Calculated properties

Within DFT-LDA, PdTiSi2 (space group P21/m) (ε_biax = -1.2% in the (100) plane) is found to have a mean atomic volume of 14 Å³/atom.
NiPdGeSi (space group P21/m) (ε_biax = +4.5% in the (001) plane) was studied in CHGNet 0.3.0 (machine-learned potential), where its mean atomic volume equals 15 Å³/atom.
Within DFT (PBE), CdMn3Te4 (space group P-3m1) (+3% uniaxial strain along [11-20]) (remark: not the ground state) is found to have a mean atomic volume of 25 Å³/atom.
Within r2SCAN meta-GGA, LuSi2 (space group P6/mmm) (+1% biaxial strain in the (0001) plane) is found to have a mean atomic volume of 18 Å³/atom. In experiments on unstrained LuSi2 (P6/mmm), the volume is 16.44 Å³/atom (diffraction).
Within r2SCAN meta-GGA, Ag3AsSe3 (space group R3c) is found to have a mean atomic volume of 24 Å³/atom. Experimentally, it has a volume of 23.06 Å³/atom (diffraction).
Within DFT (PBE), zinc-blende GaN (space group F-43m) is found to have a mean atomic volume of 12 Å³/atom. When GaN (P63mc) is measured, the volume is 11.52 Å³/atom (diffraction).
Within MACE-MPA-0 (machine-learned potential), luzonite-type Al0.25Ga0.75As is found to have a mean atomic volume of 24 Å³/atom.
Within PBE+D3(BJ), ordered GaTe0.5Se0.5 (space group R3m) (+0.75% axial strain in the [1-100] direction) is found to have a mean atomic volume of 27 Å³/atom.